At the DFT-r2SCAN level, HoFe5Al7 (No. 44) (remark: 4f moments left out) shows a total magnetic moment per atom of 0.81 μB/atom. Experiment gives HoFe5Al7 (alloy, I4/mmm) a saturation moment per atom of 0.1538 μB (2 K, magnetization along the easy [110] axis). According to diffusion Monte Carlo on cohesion (with LDA's fixed nodes), Ca3BN3 (No. 123) has an E_coh (DMC) of 4.93 eV atom⁻¹. According to r2SCAN+rVV10, NdTiBi3 (0 1 0) (No. 57) has an E_vac − E_F of 4.20 eV. According to DD-r2SCANH, MgAl2SiN4 (Pmn21) has a calculated E_gap of 6.72 eV.